{"formula": "chalcopyrite MgSiAs₂", "case": "+3% biaxial strain in the (001) plane, other dimensions held", "xc": "SevenNet-l3i5+D3(BJ) (machine-learned potential)", "energy relative to the unstrained structure [meV/atom]": 18.21, "direction-averaged in-plane stress σ_ip (positive for tension) [GPa]": 3.966}
{"formula": "ScGeSe₃", "sg": "Cmc2₁", "xc": "r2SCAN+rVV10", "lowest ω_opt(Γ) (< 0 if imaginary) [1/cm]": 20.01}
{"formula": "MgZrPdAl", "sg": "F-43m", "xc": "r²SCAN", "mean atomic volume [A^3/atom]": 17.9}
{"formula": "HfTiSi", "sg": "I4/mmm", "xc": "optB88-vdW", "remark": "doubtful: it includes the strain energy of another functional's geometry", "E_form [eV/atom]": -0.68}
{"formula": "Ru₂AlSi", "sg": "Fm3̄m", "case": "+1% uniaxial strain along [110], other dimensions held", "xc": "HSE06", "lowest ω_opt(Γ) (< 0 if imaginary) [1/cm]": 208.5}
{"formula": "ZnNS3", "sg": "C2/m", "xc": "HSE06+D3(BJ)", "lowest ω_opt(Γ) (< 0 if imaginary) [1/cm]": -69.23}
{"formula": "YAgGe₂S₄", "sg": "P2/m", "xc": "PBEsol", "lowest ω_opt(Γ) (< 0 if imaginary) [1/cm]": -33.78}
{"formula": "ε-Au₃In", "case": "-3% uniaxial strain along [001]", "xc": "r²SCAN", "remark": "doubtful: two programs disagree under PBEsol", "longest center-to-vertex distance in the Au coordination polyhedron [Å]": 3.083}
{"formula": "B1 CdO", "xc": "HSE06", "remark": "without LO-TO splitting", "top zone-centre optical mode [1/cm]": 249, "measured": "highest zone-centre phonon = 262 cm⁻¹ (rocksalt, infrared measurements)"}
{"formula": "K2SnBr4", "sg": "C2/m", "xc": "PBEsol", "mean atomic volume [A^3/atom]": 34.3}
{"formula": "Mg₂CdZnO₄", "sg": "P4mm", "case": "-4.5% biaxial strain in the (001) plane", "xc": "HLE17", "calculated E_g^dir [eV]": 1.944}
{"formula": "ScZrRu₂", "sg": "Fm3̄m", "xc": "PET-OMAD-S (machine-learned potential)", "remark": "without LO-TO splitting", "top zone-centre optical mode [1/cm]": 258}
{"formula": "Bi₂O₂Se", "sg": "I4/mmm", "case": "-1% uniaxial strain along [100]", "xc": "r2SCAN+D3(BJ)", "mean atomic volume [A^3/atom]": 18.2, "measured": "unstrained Bi2O2Se (I4/mmm): volume = 18.49 Å³/atom (diffraction)"}
{"formula": "ZrSn2Ga", "sg": "I4/mmm", "xc": "PBEsol", "density of electronic states g(E) within roughly 0.2 eV on either side of the Fermi level [states/eV per atom]": 0.684, "mean Fermi velocity ⟨v_F⟩ [10⁵ m/s]": 4.380, "stiffness matrix element C11 [GPa]": 90.84, "stiffness matrix element C12 [GPa]": 101.8, "stiffness matrix element C13 [GPa]": 68.35, "stiffness matrix element C33 [GPa]": 124.8}
{"formula": "SrV₂O₆", "sg": "C2/m", "xc": "r2SCAN+D3(BJ)", "remark": "without LO-TO splitting", "top zone-centre optical mode [1/cm]": 927}
{"formula": "Be₂Cd₃STe₄", "sg": "R3m", "xc": "PBEsol", "lowest ω_opt(Γ) (< 0 if imaginary) [1/cm]": -74.49}